First-principles data

r²SCAN predicts that rhombohedral CsNdO2 (cesium neodymium oxide) [R-3m] (at p = 8 GPa) has a softest optical mode frequency at q = 0 (negative if unstable) of 58.47 cm⁻¹.
HSE06 gives zinc-blende ZnS [F-43m] a computed Eg of 3.23 eV. In the lab, ZnS (F-43m) shows a band gap of 3.8 eV (zincblende, direct).
PBEsol predicts that MgSe [P42/mnm] has a static dielectric constant of 7.0.
PBEsol gives rhombohedral Mg5In intermetallic [R32] an ab-plane electron-phonon resistivity at 300 K of 9.227 micro-ohm cm, a phonon-limited electrical resistivity ρc at 300 K of 6.817 micro-ohm cm, an electron-phonon coupling parameter of 0.356 and a mean free path le of conduction electrons at 300 K of 14.09 nm.
r²SCAN gives CsLiZnS2 [I-4m2] a theoretical density of 3.865 g/cm^3, a mean nearest-neighbour (NN) spacing of 2.647 Å, an a-axis length of 4.044 Å, a unit-cell parameter c of 14.15 Å and a mean bond length between the S site and its 4 nearest neighbours of 2.400 Å.
LDA predicts that triclinic AlCu2GaOSe3 [P1] has an enthalpy of formation of -0.78 eV per atom.
LDA gives hexagonal vanadium diboride a volume of 7.5 Å³/atom. In the lab, it shows a volume of 7.93 Å³/atom (295 K, diffraction).
r²SCAN gives rhombohedral LiFeZr2O6 (lithium iron zirconium oxide) [R3] (remark: doubtful) a mh* (harmonic average over directions) of 2.823 m_0.
PBEsol+D3(BJ)-ATM predicts that tetragonal Cd4SSe2Te [P-4m2] (at p = 4 GPa) has a computed Eg of 0.63 eV.
PBEsol+DMFT gives orthorhombic ordered Fe2Sb0.5As0.5 [Imma] a maximum long-time d-shell magnetic moment in the paramagnetic phase of 2.475 μ_B and an instantaneous d-shell moment (maximum over sites) of 2.702 μ_B.
r²SCAN predicts that tetragonal Ga4Mg4NP3 [I4mm] (remark: doubtful: the cell and its end members may not have kept one structure) has an E_mix (ref. MgGaN and MgGaP, both P4/nmm) of 72.25 meV atom⁻¹.
r²SCAN predicts that cubic Y3AlN (yttrium aluminum nitride) [Pm-3m] ((111) biaxial strain, ε = +0.8%) has an ab-plane electron-phonon resistivity at 300 K of 26.30 micro-ohm cm, a phonon-limited electrical resistivity ρc at 300 K of 26.06 micro-ohm cm, an electron-phonon coupling parameter of 0.224 and a mean free path le of conduction electrons at 300 K of 8.951 nm.
r2SCAN+D3(BJ) gives monoclinic fluorine [C2/m] (at p = 1.5 GPa) (remark: without LO-TO splitting) a highest optical phonon frequency at Γ of 1033 cm⁻¹.
PBEsol gives rhombohedral Ga2In3P2Sb3 [R3m] (-0.5% [0001] uniaxial strain) a strain-induced change in total energy of 0.203 meV atom⁻¹ and a uniaxial stress (+ tensile, − compressive) of -0.455 GPa.
SOGGA11 gives tetragonal SrMg2P2 (strontium magnesium phosphide) [I4/mmm] a me* of 0.31 m_0.
HSE06 predicts that rhombohedral SrSc2HfO6 (strontium scandium hafnium oxide) [R3] has an enthalpy of formation of -3.53 eV per atom.
HSE06 predicts that orthorhombic BBi2GaIn2Sb2 [Pmm2] has a density of states within about 0.2 eV of the Fermi energy of 0.042 states/eV per atom.
MS2 gives trigonal MgZn2P2 (magnesium zinc phosphide) [P-3m1] a mh* (harmonic average over directions) of 0.308 m_0.
PBEsol gives TaNbAsP3 [Cm] an enthalpy of formation of -0.73 eV per atom.
WC gives HgAsOSe [C2] a mh* (harmonic average over directions) of 0.740 m_0.
PBEsol predicts that wurtzite InAs [P63mc] (+1.6% uniaxial strain along [0001], other dimensions held) has a strain-induced change in total energy of 2.390 meV atom⁻¹ and a uniaxial stress (+ tensile, − compressive) of 1.679 GPa.
PBEsol predicts that cubic indium nitride [F-43m] has a Tr(κL)/3 at 300 K of 114.3 W/m·K and a κl,avg (300 K, no isotope scattering) of 115.7 W/m·K. Experimentally, InN (P63mc) has a thermal conductivity of 120 W/(m K).
PBEsol predicts that monoclinic La2NiIr intermetallic [Cm] has a volume of 26.7 Å³/atom.
LDA predicts that cubic ScPtPdIn intermetallic [F-43m] ((111) biaxial strain, ε = -1.2%) has a computed Eg of 0.00 eV.